DFT results

Formula, Symmetry, Case, Functional, Remark, Result, measured
rock salt LiCl (110) surface, "Fm-3m, cubic", d_slab = 9.0 Å, hybrid DFT (HSE06), -, calculated minimum direct band gap 6.147 eV, bulk LiCl (Fm-3m): band gap 9.4 eV
In4CuAg (100) surface, "I422, tetragonal", d_slab = 10.1 Å, revPBE, doubtful: it includes the strain energy of another functional's geometry, specific surface energy 0.5 J/m^2, -